Simulation summary

AgScS2 (space group C2, No. 5) | r²SCAN (remark: without LO-TO splitting) | top zone-centre optical mode 319 cm-1
K2MgSe2 (space group Ibam, No. 72) | r²SCAN+rVV10 (remark: without LO-TO splitting) | top zone-centre optical mode 349 cm-1
RbB2F7 (space group P1, No. 1) | r²SCAN+rVV10 (remark: without LO-TO splitting) | top zone-centre optical mode 1250 cm-1
Na2La2Ti3O10 (space group I4/mmm) | r²SCAN (remark: without LO-TO splitting) | top zone-centre optical mode 914 cm-1; vs observed: highest zone-centre phonon 902 cm⁻¹ (powder, Raman spectroscopy)